First-principles data

defect chalcopyrite mercury gallium telluride [I-4] by HSE06 with spin-orbit coupling → computed electronic band gap 1.21 eV
CoLi3F5 [P3] by HSE06 → computed electronic band gap 4.89 eV
CdHgPCl [C2/m] by r2SCAN+rVV10 → computed electronic band gap 0.74 eV
ZrPo3Cl6 [P2] by HSE06+D3 → computed electronic band gap 1.63 eV
PbICl [P4/nmm] by G0W0 with spin-orbit coupling → computed electronic band gap 3.32 eV
zinc-blende MnSe [F-43m] by HSE06 → computed electronic band gap 3.30 eV [experimental value: MnSe (F-43m): band gap 3.4 eV (film)]
NbTcO6 [R3] by HSE06 → computed electronic band gap 2.69 eV
PtBaS2 [P4/mbm] by HSE06 → computed electronic band gap 1.77 eV